| crystal | space group | system | functional | remark | result | measured |
|---|---|---|---|---|---|---|
| La2Al2Se | R-3m | - | SevenNet-0 (machine-learned potential) | - | bulk modulus K 70 GPa | - |
| Au5Ag6Ga | - | film, in (001) orientation,, film thickness ca. 12 Å, Miller indices {110} in the underlying tetragonal lattice, In substitution at the outermost Ag positions | HSE06 hybrid DFT | doubtful | mean density of states in a window of roughly ±0.2 eV centred on EF 0.314 states/eV per atom | - |
| ZrCd | P4/nmm | - | r2SCAN+rVV10 | - | average volume per atom 21.5 Å³/atom | - |
| NbVF6 | Fm-3m | neutral Nb vacancy defect, 32-atom host supercell | r2SCAN meta-GGA | not the ground state | total spin magnetic moment of the cell 11 μB; maximum site-projected spin moment 2.288 μB | - |
| AgInS2 (silver indium disulfide) | Pna2_1 | (100)-oriented surface, thickness t = 10.5 Å | HSE06 hybrid DFT | - | calculated E_gap 1.86 eV | bulk AgInS2 (Pna21): band gap = 1.98 eV (300 K, polarized electroreflectance) |
| (100)-oriented HfNiGe2 surface | P4/nmm | thickness t = 7.6 Å | HSE06 hybrid DFT | - | calculated E_gap 0.00 eV | - |
| CsK3Sc2In2O8 | C2/m | - | HSE06 hybrid DFT | - | E_f -2.18 eV atom⁻¹ | - |
| NaLiB12C2 | Pm | - | PET-MAD-S 1.6 (machine-learned potential) | - | bulk modulus K 175 GPa | - |
| (10-10)-oriented LaCuGa surface | P-62m | thickness t = 6.1 Å | BEEF-vdW | - | WF 2.84 eV | - |
| RhPd | - | film, in (11-20) orientation,, approximately 10 Å thick | N12 | - | mean density of states in a window of roughly ±0.2 eV centred on EF 1.852 states/eV per atom | - |
| MoBiF6 | R-3 | neutral Mo on the Bi site, 32-atom host supercell | optB88-vdW | - | total spin magnetic moment of the cell 15 μB; maximum site-projected spin moment 2.652 μB | - |
| Cu2ZnSiS4 | Pmn21 | Ti substituting for Si, 1 in 4 | GW (G₀W₀@r2SCAN) | - | calculated largest gap near EF 2.115 eV; calculated E_gap (HOMO-LUMO) 2.115 eV | undoped Cu2ZnSiS4 (orthorhombic, wurtzite-derived, Pmn21): band gap = 3.04 eV |
| Ni15AgB8 | Imm2 | - | HSE06 hybrid DFT | - | mean density of states in a window of roughly ±0.4 eV centred on EF 0.369 states/eV per atom | - |
| (11-20)-oriented Mg3Pd surface | P6_3/mmc | thickness t = 6.9 Å | DFT-LDA | - | WF 4.00 eV | - |
| Ge2Si5C | P3m1 | Ga substituting for Si (site 3 of 5), 20% Ga | DFT (PBEsol) | - | mean density of states in a window of roughly ±0.4 eV centred on EF 0.166 states/eV per atom | - |
| (110)-oriented Nb5In surface | P4/mmm | thickness t = 4.8 Å | DFT (PBEsol) | - | γ_surf 2.04 J/m2 | - |